Calculated properties

Crystal & Symmetry & System & measured & Theory & Remark & Result \\
\hline
RhCu₂In & P4/mmm & +2.4% uniaxial strain along [001], other dimensions held & - & DFT-r2SCAN & - & wavenumber of the lowest-lying optical phonon at the Brillouin zone centre (negative if imaginary) 114.4 cm^-1 \\
D022 MoNi₃ & - & - & - & DFT-PBEsol & - & bulk modulus K 260 GPa \\
Au₂HgGeS₂Te₂ & C2 & - & - & MACE-MPA-0 (machine-learned potential) & doubtful: it relaxed to a cell whose proportions differ from the given one's by over 8% & shear modulus (VRH average) 7.94 GPa; Hill-averaged Young's modulus 21.32 GPa; Hill-averaged Poisson ratio 0.342; aggregate compressional wave velocity VP 2.193 km s⁻¹; aggregate shear-wave velocity VS 1.074 km s⁻¹; θD from the mean sound velocity 115.9 K \\
AlB₄N₅ & I4̄m2 & - & - & DFT-PBEsol & without LO-TO splitting & highest phonon wavenumber at q = 0 (without LO–TO splitting) 1189 cm^-1 \\
Mn₄Zn₃GaPb₄ & Amm2 & - & - & DFT-r2SCAN & not the ground state & cell volume per atom 20.1 A^3/atom \\
Ba₂MgCu & R3m & - & - & HISS & - & density of states within about 0.2 eV of the Fermi energy 0.743 states/eV per atom; average Fermi velocity 4.347 10⁵ m/s \\
orthorhombic calcium metagermanate perovskite & - & - & volume = 10.32 Å³/atom (diffraction) & rigid-ion Morse (force field) & - & cell volume per atom 10.5 A^3/atom \\
Ga₇As₆Sb & R3m & - & - & DFT (LDA) & doubtful: it includes the strain energy of another functional's geometry & enthalpy of formation -0.28 eV per atom \\